Calculated properties

formula  symmetry  case  theory  remark  result  measured
ordered In₀.₇₅Al₀.₂₅Sb  C2, No. 5  neutral Al vacancy, 48-atom cell  HSE06  doubtful: the k-mesh, or the interpolation on it, may be too coarse  calculated largest energy gap near the Fermi level 0.574 eV  -
H3OBr  -  neutral Br vacancy in a sheet, 35-atom cell  r2SCAN  -  calculated largest energy gap near the Fermi level 3.142 eV; calculated energy of the lowest unoccupied state relative to the highest occupied state 1.816 eV  -
ScSrPO  Pmc2₁, No. 26  neutral interstitial O, 32-atom cell  HSE06  -  calculated largest energy gap near the Fermi level 2.324 eV; calculated energy of the lowest unoccupied state relative to the highest occupied state 2.324 eV  -
SnCsFBr₂  P-1, No. 2  neutral Cs vacancy, 30-atom cell  PBEsol  doubtful: it relaxed to a cell whose proportions differ from the given one's by over 8%  calculated largest energy gap near the Fermi level 2.265 eV; calculated energy of the lowest unoccupied state relative to the highest occupied state 0.136 eV  -
HfAuIn  F-43m  Ag substituting for Au, 1 in 16  PBEsol  -  calculated largest energy gap near the Fermi level 0.318 eV; calculated energy of the lowest unoccupied state relative to the highest occupied state 0.318 eV  -
ordered InTe₀.₂₅Se₀.₃₇₅S₀.₃₇₅  Pm, No. 6  -  GW (G0W0 from r2SCAN)  -  calculated largest energy gap near the Fermi level 1.271 eV; calculated energy of the lowest unoccupied state relative to the highest occupied state 1.271 eV  -
In6AlP6As  P1  Se substituting for P (site 4 of 6), 1 in 12  r2SCAN+rVV10  -  calculated largest energy gap near the Fermi level 1.036 eV; calculated energy of the lowest unoccupied state relative to the highest occupied state 0.000 eV  -
ordered Sc₀.₃₇₅In₀.₃₇₅Ga₀.₂₅N  C2/m, No. 12  -  evGW0@r2SCAN  -  calculated largest energy gap near the Fermi level 2.187 eV; calculated energy of the lowest unoccupied state relative to the highest occupied state 2.187 eV  -
ordered Ga₀.₇₅Al₀.₂₅P₀.₅As₀.₅  Amm2, No. 38  In dopant on an Al site, 1 in 4  HSEsol+SOC  -  calculated largest energy gap near the Fermi level 1.698 eV; calculated energy of the lowest unoccupied state relative to the highest occupied state 1.698 eV  -
cubic PdSe₂  -  Be dopant on a Pd site, 1 in 8  B3LYP  doubtful  calculated largest energy gap near the Fermi level 0.453 eV; calculated energy of the lowest unoccupied state relative to the highest occupied state 0.453 eV  undoped PdSe2 (Pbca): band gap = 0.4 eV (powder, resistivity)
ordered Sc₀.₈₇₅Ga₀.₁₂₅N  C2/m, No. 12  O dopant on a N site (site 2 of 4), 1 in 24  optB88-vdW  -  calculated largest energy gap near the Fermi level 0.368 eV; calculated energy of the lowest unoccupied state relative to the highest occupied state 0.000 eV  -
magnesium iron aluminum oxide MgFeAlO₄  Imma, No. 74  Cl dopant on an O site (next to 2 Al, 1 Fe and 1 Mg), 1 in 16  HSE06  doubtful: the run may have ended in a false, metastable or unconverged electronic or spin state  calculated largest energy gap near the Fermi level 1.692 eV; calculated energy of the lowest unoccupied state relative to the highest occupied state 0.194 eV  -
YHBrI  R3m  neutral Y interstitial, 28-atom cell  DD-r2SCANH  -  calculated largest energy gap near the Fermi level 2.629 eV; calculated energy of the lowest unoccupied state relative to the highest occupied state 1.287 eV; total spin moment per cell 3 Bohr magnetons; largest local magnetic moment (spin contribution) 0.762 Bohr magnetons  -
BaCrO4  Pnma  V substituting for Cr, 1 in 8  HSE06  -  calculated largest energy gap near the Fermi level 2.279 eV; calculated energy of the lowest unoccupied state relative to the highest occupied state 2.279 eV; total spin moment per cell 1 Bohr magnetons; largest local magnetic moment (spin contribution) 0.750 Bohr magnetons  undoped BaCrO4 (Pnma): band gap = 2.63 eV (powder, UV-visible diffuse reflectance)
ordered Cd₀.₅Hg₀.₂₅Zn₀.₂₅Te  Pm, No. 6  Cu dopant on a Hg site, 1 in 4  HSE06  -  calculated largest energy gap near the Fermi level 1.177 eV; calculated energy of the lowest unoccupied state relative to the highest occupied state 0.000 eV  -
magnesium mercury sulfide Mg₂HgS₃  Fdd2, No. 43  -  HSE06  -  calculated largest energy gap near the Fermi level 2.777 eV; calculated energy of the lowest unoccupied state relative to the highest occupied state 2.777 eV  -